First-principles data

CaSrN4 (C2) / AM05 / density of states N(E) averaged over approximately E_F ± 0.2 eV: 0.441 states/eV per atom
Ag3PtSc4 (P4/mmm) / MS-B86bl / density of states N(E) averaged over approximately E_F ± 0.2 eV: 0.678 states/eV per atom
Zr5Zn2C3 (R-3m) / r2SCAN+SOC / density of states N(E) averaged over approximately E_F ± 0.2 eV: 0.517 states/eV per atom
ReZr2Te6 (C2/m) / r2SCAN+rVV10 / density of states N(E) averaged over approximately E_F ± 0.2 eV: 0.441 states/eV per atom
PdPt5V4 (P4/mmm) / optB88-vdW / density of states N(E) averaged over approximately E_F ± 0.2 eV: 0.782 states/eV per atom
Ca2Ir4ZnPb3 (P-4m2) / hybrid DFT (HSE06) / density of states N(E) averaged over approximately E_F ± 0.2 eV: 0.384 states/eV per atom
Al2Ir3Ta (P4/mmm) / DFT (LDA) / density of states N(E) averaged over approximately E_F ± 0.2 eV: 0.262 states/eV per atom
FeSe4 (C2/m), with the lattice vectors of RuSe4 / SCAN (remark: doubtful: the average over energy may be far from the value at the Fermi level itself, and can even change the other way) / density of states N(E) averaged over approximately E_F ± 0.2 eV: 0.168 states/eV per atom
L12 Co3Ti (Pm-3m), +0.75% strain applied along the [111] axis / DFT-PBEsol (remark: doubtful) / density of states N(E) averaged over approximately E_F ± 0.2 eV: 1.313 states/eV per atom / spin polarization near the Fermi level: -44.93 %
Co2B (I4/mcm), +1% strain applied along the [110] axis / SOGGA11 / density of states N(E) averaged over approximately E_F ± 0.2 eV: 1.167 states/eV per atom / spin polarization near the Fermi level: -52.17 % / maximum spin magnetic moment on a single atom: 1.037 μB / strain energy: 0.706 meV/atom / tension-positive uniaxial stress: 2.348 GPa [experiment: unstrained Co2B (tetragonal CuAl2-type, I4/mcm): ordered moment = 0.8 μB (for Co)]
MnPd4Cu3Ni (Fmm2) / hybrid DFT (HSE06) / density of states N(E) averaged over approximately E_F ± 0.2 eV: 0.243 states/eV per atom / spin polarization near the Fermi level: -11.76 % / maximum spin magnetic moment on a single atom: 4.227 μB
Ni2Ge (P4/nmm), -2% biaxial strain in the (001) plane / DFT-PBEsol (remark: doubtful: the average over energy may be far from the value at the Fermi level itself, and can even change the other way) / density of states N(E) averaged over approximately E_F ± 0.2 eV: 0.273 states/eV per atom
Rh2MnMg (Fm-3m), with the lattice vectors of MgTaRh2 / LAK / density of states N(E) averaged over approximately E_F ± 0.2 eV: 0.807 states/eV per atom / Fermi velocity averaged over the Fermi surface: 3.681 10⁵ m/s / spin polarization near the Fermi level: 33.09 % / maximum spin magnetic moment on a single atom: 4.040 μB
ZnMg5 (Amm2), (100) plane strained biaxially by +3%, remaining dimensions unchanged / DFT (LDA) / density of states N(E) averaged over approximately E_F ± 0.2 eV: 0.362 states/eV per atom
Lu3C2 (P-3m1) / DFT-PBEsol / density of states N(E) averaged over approximately E_F ± 0.2 eV: 0.556 states/eV per atom / arithmetic mean of the Voigt and Reuss shear moduli: 35.87 GPa / Hill Young's modulus E_H: 90.25 GPa / elastic stiffness coefficient c11: 188.9 GPa / elastic stiffness coefficient c12: 47.85 GPa / elastic stiffness coefficient c13: 16.10 GPa
HfTe (P-6m2) / hybrid DFT (HSE06) / density of states N(E) averaged over approximately E_F ± 0.2 eV: 0.081 states/eV per atom
Pt7Zr (Fm-3m) / hybrid DFT (HSE06) / density of states N(E) averaged over approximately E_F ± 0.2 eV: 0.774 states/eV per atom
TaN (P63/mmc), at 1.5 gigapascals / hybrid DFT (HSE06) / density of states N(E) averaged over approximately E_F ± 0.2 eV: 0.169 states/eV per atom / Fermi velocity averaged over the Fermi surface: 6.642 10⁵ m/s
Al3CoNb2 (R-3m) / WC / density of states N(E) averaged over approximately E_F ± 0.2 eV: 0.818 states/eV per atom
AuNi4Ti (F-43m), at 2.5 gigapascals / OFR2 / density of states N(E) averaged over approximately E_F ± 0.2 eV: 0.625 states/eV per atom
V4C3O (R-3m) / vdW-DF-C09 / density of states N(E) averaged over approximately E_F ± 0.2 eV: 0.512 states/eV per atom
Bi2Sc2Rb2S (I4/mmm), with the lattice vectors of Cs2Sc2Bi2S / rVV10 / density of states N(E) averaged over approximately E_F ± 0.2 eV: 0.242 states/eV per atom
CuIr7 (Fm-3m), -2% biaxial strain in the (001) plane / DFT-PBEsol (remark: doubtful: the average over energy may be far from the value at the Fermi level itself, and can even change the other way) / density of states N(E) averaged over approximately E_F ± 0.2 eV: 1.261 states/eV per atom
CoNiZrHf (F-43m) / r2SCAN+rVV10 (remark: doubtful: a missing or small moment may come from starting with too little spin, or none) / density of states N(E) averaged over approximately E_F ± 0.2 eV: 0.944 states/eV per atom / Fermi velocity averaged over the Fermi surface: 3.704 10⁵ m/s